First-principles data

LDA run on ordered LiMg0.5Cd0.5Bi in P-4m2, no. 115 finished: calculated VBM–CBM gap = 0.00 eV
r²SCAN+rVV10 run on AgCrP2S6 in P2/c, no. 13, uniaxial strain ε = +1.2% along [001] (remark: not the ground state) finished: calculated VBM–CBM gap = 1.25 eV [measured: unstrained AgCrP2S6 (P2/c): optical gap 1.32 eV (300 K, absorption onset from transmission and reflection)]
PBEsol run on BaCu2Se4 in I41/a, no. 88 finished: enthalpy of formation = -0.56 eV atom⁻¹
RPA@r²SCAN run on CrMnO2F2 in Cmmm, no. 65 finished: enthalpy of formation = -2.37 eV atom⁻¹